Calculated properties

Pb4SeSTe2 [No. 82] by SevenNet-l3i5 (machine-learned potential) (remark: without LO-TO splitting) → highest optical phonon frequency at Γ 146 cm⁻¹
TaCoCu4 [F-43m] by MS1 (remark: doubtful: it includes the strain energy of another functional's geometry) → formation enthalpy 0.09 eV/atom
Al5InP3Sb3 [No. 156] by PET-OMat-S (machine-learned potential) (remark: without LO-TO splitting) → highest optical phonon frequency at Γ 417 cm⁻¹
L12 Co3Ti [No. 221], uniaxial strain ∥ [111]: +1.6% by r2SCAN (remark: doubtful) → net magnetic moment μ 0.70 Bohr magnetons per atom
USiS [No. 129], +0.8% isotropic strain within the (001) plane by LDA → DOS within ~0.2 eV of EF 1.682 states/eV per atom, spin polarization ratio near the Fermi energy 52.70 %, max. atomic spin moment ms 1.243 μB, total energy per atom referenced to zero strain 2.679 meV/atom, average in-plane stress (tensile positive) 2.826 GPa
intermetallic Co2Cu3NiAl6 [No. 6], uniaxial strain ∥ [001]: +4.5% by PBEsol → V/N 12.4 Å³/atom
CeMn3B2 [P6/mmm] by SOGGA → DOS within ~0.2 eV of EF 1.031 states/eV per atom, spin polarization ratio near the Fermi energy -58.10 %, max. atomic spin moment ms 1.442 μB
C20H16Br2 [No. 2], P = 3 GPa by rVV10 → V/N 8.9 Å³/atom [expt.: C20H16Br2 (P-1) at ambient pressure: volume = 10.60 Å³/atom (133 K, diffraction)]
intermetallic Pt2Ni3Al5 [No. 10] by r2SCAN → theoretical band-gap energy 0.00 eV
GeBi2Se4 [No. 166], (0001) plane strained biaxially by +1.6%, remaining dimensions unchanged by PBEsol → DOS within ~0.2 eV of EF 0.462 states/eV per atom, total energy per atom referenced to zero strain 4.192 meV/atom, average in-plane stress (tensile positive) 1.565 GPa
cesium indium bismuth hydride CsInBiH [No. 156] by r2SCAN+rVV10 → lattice parameter a 4.785 Å, lattice constant c 6.588 Å, volumetric mass density 5.817 g/cm³, mean NN distance 2.376 Å
potassium bismuth ruthenium oxide KBiRu2O6 [No. 123] by WC → DOS within ~0.2 eV of EF 0.503 states/eV per atom